We ran HSE06 hybrid DFT on the (110) La2InGa surface (Fm-3m) (13.5-Å-thick slab) and found that its calculated bandgap is 0.00 eV.
When an atomically thin sheet of Au2BrI (P42cm) (4 layers thick) is calculated with optB88-vdW, the calculated bandgap is 0.27 eV.
When La2Pd5PtSi (Cm) is calculated with GGA-PBEsol, the formation enthalpy is -0.91 eV/atom.
When the (11-20) SrCaZn2Si2 surface (P-3m1) (8.4-Å-thick slab) is calculated with HISS (remark: doubtful: it includes the strain energy of another functional's geometry), the surface energy is 1.09 J/m2.
When a ruthenium-for-iridium substitution (Ru_Ir) (next to 4 Ir and 8 Nb) in Nb3Ir4Zn (P4/mmm) (site fraction 1/16) is calculated with GGA-PBEsol, the electronic density of states near the Fermi level (within about 0.4 eV) is 0.795 states/eV per atom.
We ran r2SCAN meta-GGA on the (001) Ti2ZnN surface (Cmcm) (8.3-Å-thick slab) and found that its average nearest-neighbor distance is 2.159 Å, its film thickness measured between the outermost atomic centers is 6.443 Å and its shortest nearest-neighbor distance is 2.030 Å.
When the (11-20) surface of LaYNi4Sn2 (P-6m2) (10.9 Å film) is calculated with vdW-DF, the E_vac − EF is 3.48 eV.
We ran DD-PBE0 on a copper-for-tin substitution (Cu_Sn) in 1T-tin diselenide (site fraction 1/9) (remark: doubtful) and found that its calculated occupied-unoccupied gap is 0.180 eV.
When S substituting for F (next to 1 V) in Cs2VF4 (I4/mmm) (1 in 20) is calculated with HSE06 hybrid DFT (remark: not the ground state; doubtful: it includes the strain energy of another functional's geometry), the substitution energy is 4.17 eV.
We ran r2SCAN meta-GGA on Sr2CoPtO6 (I4/m) (remark: doubtful: it relaxed to a cell whose proportions differ from the given one's by over 8%; without LO-TO splitting) and found that its highest optical phonon frequency at Γ is 637 cm^-1.
We ran GGA-PBEsol on the (111) HoTl3 surface (Pm-3m) (8.1-Å-thick slab) and found that its magnetization M is 0.87 μ_B/atom.
When a rhenium-for-antimony substitution (Re_Sb) (5-fold site) in stibnite antimony trisulfide (Pnma) (site fraction 1/16) is calculated with r2SCAN+rVV10, the unit-cell parameter a is 11.43 Å, the b is 3.807 Å, the lattice constant c is 11.21 Å, the average of the 5 shortest interatomic distances from the doping site is 2.387 Å and the lattice volume change on a per-atom basis is -1.123 %.
When the (11-20) surface of SrAuAs (P63/mmc) (4.5 Å film) is calculated with HSE06 hybrid DFT, the calculated minimum vertical band gap is 1.405 eV.
When InGaAl6Sb8 (Cm) is calculated with PET-OMAD-S (machine-learned potential), the polycrystalline longitudinal sound velocity is 4.288 km s⁻¹, the isotropic aggregate VS is 2.355 km s⁻¹ and the Debye temperature (elastic) is 252.5 K.
When the (010) Ga2Al3AsSb4 surface (Cm) (6.4-Å-thick slab) is calculated with rMS-RPBEl (remark: doubtful: it includes the strain energy of another functional's geometry), the surface energy is 0.54 J/m2.
We ran Stillinger-Weber (force field) on Cd2Zn3S4Se (Imm2) and found that its Hill-averaged shear modulus GH is 31.87 GPa, its Hill Young's modulus EH is 83.51 GPa, its Poisson's ratio from the Hill-averaged bulk and shear moduli is 0.310, its polycrystalline longitudinal sound velocity is 4.971 km s⁻¹, its isotropic aggregate VS is 2.608 km s⁻¹ and its Debye temperature (elastic) is 308.7 K.
We ran r2SCAN-L on V substituting for Al in C11b Cr2Al (I4/mmm) (1 in 9) and found that its substitution energy is 0.24 eV.
When the (100) In2Sn5 surface (Immm) (8.4-Å-thick slab) is calculated with HSE06 hybrid DFT, the electronic density of states near the Fermi level (within about 0.2 eV) is 0.386 states/eV per atom.
We ran rVV10 on As substituting for Se (next to 3 Sn) in SnPtS3Se (Cm) (1 in 6) and found that its substitution energy is 1.39 eV.
As measured, K2NiF4 (I4/mmm) has a volume of 14.99 Å³/atom (diffraction). We ran r2SCAN+rVV10 on potassium tetrafluoronickelate(II) (K2NiF4) (I4/mmm) (remark: not the ground state) and found that its cell volume per atom is 14.7 A^3/atom.
When an atomically thin sheet of Mo2S3Te (C2/m) (3 layers thick) is calculated with DFT-LDA (remark: doubtful), the VBM depth below vacuum is 4.66 eV.
When Zr3IrRh2Zn3 (P-62m) is calculated with PET-OMAD-S (machine-learned potential), the Hill-averaged shear modulus GH is 46.89 GPa, the Hill Young's modulus EH is 127.3 GPa, the elastic stiffness constant C11 is 228.9 GPa, the elastic stiffness constant C12 is 134.9 GPa, the elastic stiffness constant C13 is 129.0 GPa and the elastic stiffness constant C33 is 150.2 GPa.
We ran DFT-LDA on the (11-20) YAlCO surface (R-3m) (8.6-Å-thick slab) and found that its VBM depth below vacuum is 3.58 eV.
We ran PET-MAD-S 1.6 (machine-learned potential) on the (101) surface of La2SbO2 (I4/mmm) (3.8 Å film) (remark: doubtful: the cells may differ in a second way, such as a distortion that only some of them made, so their differences needn't come from the stated change) and found that its surface energy is 0.79 J/m2.
We ran GGA-PBEsol on HfTi2VSe8 (P2/m) and found that its magnetization M is 0.11 μ_B/atom.
We ran HSE06 hybrid DFT on an antimony-for-platinum substitution (Sb_Pt) in a sheet of MnPt3O8 (site fraction 1/9) (remark: doubtful: the cell may not be fully relaxed) and found that its VBM depth below vacuum is 7.09 eV.
When the (001) Ti3VC3 surface (Cmcm) (4.3-Å-thick slab) is calculated with PET-MAD-S 1.6 (machine-learned potential), the surface energy is 2.01 J/m2.
We ran MS-PBEl on Sr2TaNb4CO8 (Fmm2) (middle dopant pair) and found that its electronic density of states near the Fermi level (within about 0.4 eV) is 0.185 states/eV per atom.
We ran GGA-PBEsol on Sc2HfGe2 (P4/mbm) and found that its bulk modulus B0 is 102 GPa.
We ran PET-OMAD-S (machine-learned potential) on an arsenic-for-silicon substitution (As_Si) (site 2 of 2) in magnesium silicide (Mg2Si) (P-62m) (site fraction 1/18) and found that its substitution energy is -1.21 eV.
When Pd8AgZn2 (C2/m) is calculated with optPBE-vdW, the electronic density of states near the Fermi level (within about 0.4 eV) is 0.807 states/eV per atom.
When a silicon-for-nitrogen substitution (Si_N) in r-boron nitride (site fraction 1/32) is calculated with r2SCAN meta-GGA, the M_tot per cell is 1 Bohr magnetons and the maximum spin magnetic moment on a single atom is 0.140 Bohr magnetons.